Calculated properties

Q: What does HSE06 give for Pb3S2Se (space group Immm)?
A: The calculated smallest direct gap is 0.652 eV.

Q: What does HSE06 give for the strontium calcium nitride SrCa2N2 (space group No. 164)?
A: The calculated smallest direct gap is 2.944 eV.

Task: estimate the r²SCAN0 result for caesium nitrate (space group No. 155).
Answer: calculated smallest direct gap 6.454 eV

When unstrained MgO (Fm-3m) is measured, the band gap is 7.6 eV.
Q: What does WC give for magnesium monoxide (space group No. 225) (biaxially strained by +3.6% in the (110) plane)?
A: The calculated smallest direct gap is 4.029 eV.

Q: What does HSE06 give for ordered AlP0.5Sb0.5 (space group No. 160) (at a pressure of 2 GPa)?
A: The calculated smallest direct gap is 1.248 eV.

Q: What does HSE06 give for MgLa2SiO6 (space group I4/m) (-1.2% biaxial strain in the (001) plane)?
A: The calculated smallest direct gap is 5.012 eV, the energy relative to the unstrained cell is 3.883 meV/atom and the mean in-plane stress, positive in tension is -4.579 GPa.

Task: estimate the DD-r²SCANH result for the rubidium silver indium chloride Rb2AgInCl6 (space group No. 225) (with the lattice vectors of Rb2AgGaCl6).
Answer: calculated smallest direct gap 3.733 eV

Task: estimate the WC result for ordered Cs0.5Rb0.5MgSb (space group No. 99).
Answer: calculated smallest direct gap 1.040 eV

In experiments on unstrained MgSe (zinc blende, F-43m), the band gap is 4.05 eV (300 K).
Q: What does DD-r²SCANH give for wurtzite magnesium selenide (space group No. 186) (biaxially strained by +3.6% in the (11-20) plane)?
A: The calculated smallest direct gap is 4.084 eV.

Task: estimate the r²SCAN0+SOC result for MgIn2SeS3 (space group No. 1) (+3.6% strain along the [100] axis, no transverse cell relaxation).
Answer: calculated smallest direct gap 3.581 eV

Experimentally, unstrained Ca2Si (Pnma) has a band gap of 0.9 eV (298 K).
Q: What does PBEsol give for cubic dicalcium silicide (+1.5% [001] uniaxial strain)?
A: The calculated smallest direct gap is 0.413 eV.

Q: What does HISS give for the barium silver gold antimonide Ba2AgAuSb2 (space group No. 7) (+0.5% [100] uniaxial strain)?
A: The calculated smallest direct gap is 0.651 eV, the energy relative to the unstrained cell is 0.138 meV/atom and the uniaxial stress, positive in tension is 0.278 GPa.

Q: What does HSE06 give for the lead cadmium selenide PbCdSe2 (space group No. 160) (with the lattice vectors of HgCdSe2)?
A: The calculated smallest direct gap is 1.694 eV.

Q: What does r2SCAN give for CsHHfF6 (space group P1) (on the lattice of TlHHfF6)?
A: The calculated smallest direct gap is 8.084 eV.

Q: What does HSE06 give for the indium gallium aluminum antimonide In2GaAl3Sb6 (space group No. 21)?
A: The calculated smallest direct gap is 1.205 eV.

Task: estimate the evGW0@PBEsol result for Al6NP5 (space group No. 25).
Answer: calculated smallest direct gap 1.412 eV

Q: What does HSEsol give for the cesium barium arsenide CsBaAs (space group No. 129)?
A: The calculated smallest direct gap is 1.317 eV.

Task: estimate the HSE06+D3(BJ) result for Cu2SiCl6 (space group No. 146).
Answer: calculated smallest direct gap 3.435 eV and hole mass (harmonic mean over directions) 2.931 m_e

Task: estimate the r2SCAN result for Rb2ZnGeTe4 (space group I-42m).
Answer: calculated smallest direct gap 1.130 eV

Task: estimate the HSE06 result for BAl3P3As (space group No. 25).
Answer: calculated smallest direct gap 1.576 eV

Q: What does evGW@r²SCAN give for the cesium tin lead antimonide Cs4Sn3PbSb4 (space group No. 156)?
A: The calculated smallest direct gap is 0.406 eV.

Task: estimate the DD-r²SCANH result for H2GaCl5 (space group No. 1).
Answer: calculated smallest direct gap 8.109 eV

Task: estimate the HSE06 result for ordered Ge0.8Sn0.2S0.2Se0.8 (space group No. 160) (+0.75% [1-100] uniaxial strain).
Answer: calculated smallest direct gap 0.649 eV, energy relative to the unstrained cell 0.248 meV/atom and uniaxial stress, positive in tension 0.439 GPa

Task: estimate the PBEsol result for the barium strontium sulfide BaSr2S3 (space group No. 71).
Answer: calculated smallest direct gap 2.307 eV

Experiment gives BiSeBr (Pnma) a smallest direct gap of 1.54 eV (film, room-temperature photoluminescence peak).
Task: estimate the LDA result for bismuth selenide bromide (space group No. 11).
Answer: calculated smallest direct gap 1.222 eV

Task: estimate the optB88-vdW result for the strontium nitride SrN6 (space group No. 70) (at a pressure of 2.5 GPa).
Answer: calculated smallest direct gap 3.858 eV

Q: What does HSE06 give for ZnSeF (space group No. 5) (biaxially strained by +2.4% in the (001) plane)?
A: The calculated smallest direct gap is 2.902 eV, the energy relative to the unstrained cell is 4.120 meV/atom and the mean in-plane stress, positive in tension is 1.176 GPa.

Q: What does PBEsol give for the cesium silver magnesium telluride CsAgMgTe2 (space group No. 119) (-1.5% [100] uniaxial strain)?
A: The calculated smallest direct gap is 1.582 eV.

Task: estimate the LDA result for ZnGaAlS2O2 (space group C2) (+2% biaxial strain in the (001) plane).
Answer: calculated smallest direct gap 1.427 eV

Task: estimate the r2SCAN result for AlBN2 (space group No. 115) (at a pressure of 10 GPa).
Answer: calculated smallest direct gap 3.647 eV

Task: estimate the HSE06 result for AlSc2Ga2N5 (space group R-3m).
Answer: calculated smallest direct gap 2.701 eV

Task: estimate the GW (G0W0 from HSE06) result for Sc2Te2Se (space group No. 9) (under +4.5% shear between [010] and [001]).
Answer: calculated smallest direct gap 1.737 eV